GeBiSbTe4 (space group Pm), sheet, 1 layer; GGA-PBE (remark: doubtful); electron affinity: 4.56 eV
B1 PbTe, (110) slab, film thickness 9.3 Å; GGA-PBE; electron affinity: 3.83 eV; vs expt.: PbTe (cubic, Fm-3m): electron affinity 4.6 eV (298 K)
zinc-blende GaP (space group F-43m), (110) surface, 5.8 Å film; r²SCAN; electron affinity: 4.92 eV; vs expt.: electron affinity 3.74 eV ((110) face, photoemission ionisation energy less the band gap)
half-Heusler ScPdSb, (110) slab, film thickness 4.4 Å; WC; electron affinity: 3.28 eV
ScIn3Te4, film, in (100) orientation,, slab thickness of about 8 Å; rSCAN; electron affinity: 4.47 eV
Zr3S4Se2 (space group C2/m, monoclinic), atomically thin sheet, 2L; PBE+D3(BJ); electron affinity: 5.30 eV
1T-SnSSe, atomically thin sheet, 4L; PBEsol+D3 (remark: doubtful); electron affinity: 5.72 eV
MgBeO2 (space group P3m1, trigonal), (11-20) slab, film thickness 13.5 Å; r²SCAN; electron affinity: 1.39 eV
LiScTe2 (space group R3m, rhombohedral), (11-20) slab, film thickness 9.2 Å; GGA-PBEsol; electron affinity: 3.97 eV
wurtzite MgTe (space group P63mc, hexagonal), (10-10) slab, film thickness 4.0 Å; GGA-PBE; electron affinity: 2.79 eV
vacancy-ordered double perovskite Rb2SnBr6 (space group Fm-3m), (111) surface, 6.1 Å film; GGA-PBEsol; electron affinity: 4.68 eV
Sb2SSeTe (space group R3m), sheet, 1 layer; PBE+D3(BJ) (remark: doubtful); electron affinity: 4.45 eV
MnCrAl2O4Cl4 (space group Fmm2), sheet, 2 layers; vdW-DF-cx (remark: doubtful); electron affinity: 6.06 eV
Ga3NAs2 (space group P3m1), (11-20) surface, 7.4 Å film; DFT-LDA; electron affinity: 4.51 eV
PbSiGe2 (space group R3m, rhombohedral), (11-20) slab, film thickness 4.2 Å; GGA-PBEsol; electron affinity: 4.43 eV
NaInSe2 (space group R-3m, rhombohedral), (11-20) slab, film thickness 6.0 Å; vdW-DF; electron affinity: 3.69 eV
Bi2Sb2SeTe5 (space group Pm), sheet, 3 layers; DFT-LDA; electron affinity: 4.80 eV
argutite (GeO2), (001) slab, film thickness 5.8 Å; revTPSS; electron affinity: 5.50 eV
Li2HfO3 (space group C2/m), (100) surface, 14.0 Å film; rVV10; electron affinity: 1.91 eV
CdI2-type SnSe2, atomically thin sheet, 2L; HSE06@PBE; electron affinity: 5.12 eV; vs expt.: SnSe2 (P-3m1): electron affinity 5.18 eV (n-type)
In2SeS (space group R3m, rhombohedral), atomically thin sheet, 2L; PBE+D3(BJ) (remark: doubtful); electron affinity: 4.85 eV
Al3PAs2 (space group P3m1, trigonal), (11-20) slab, film thickness 8.0 Å; r²SCAN+D3(BJ); electron affinity: 4.22 eV
Mg3H2Cl4 (space group I4/mmm, tetragonal), (100) slab, film thickness 14.6 Å; GGA-PBEsol; electron affinity: 3.39 eV
ZnSiN2 (space group R3m, rhombohedral), (11-20) slab, film thickness 4.6 Å; optB88-vdW; electron affinity: 4.70 eV
MgCdZnTe3 (space group P63mc, hexagonal), (10-10) slab, film thickness 3.9 Å; revPBE; electron affinity: 2.94 eV
HfSnO4 (space group Cmmm), (010) surface, 13.6 Å film; GGA-PBEsol; electron affinity: 5.58 eV
skippenite (Bi2Se2Te) (space group R-3m), sheet, 2 layers; r²SCAN+D3(BJ); electron affinity: 4.71 eV
PbGeO3 (space group C2/m), (001) surface, 20.1 Å film; DFT-LDA; electron affinity: 4.50 eV
KAuS (space group Cmcm, orthorhombic), (100) slab, film thickness 15.7 Å; GGA-PBEsol; electron affinity: 2.48 eV
LiAlF4, (110) film, about 9 Å thick, with Br for the outermost F; HSE06@PBE; electron affinity: 2.39 eV
V2O5, film, in (010) orientation,, about 12 Å thick, with sulfur in place of the outermost oxygen; HSE; electron affinity: 5.29 eV
AlSb, (110) slab, film thickness 8.8 Å; PBEsol+D3; electron affinity: 3.99 eV; vs expt.: electron affinity 3.65 eV (single crystal, (110) face, photoelectric threshold minus gap)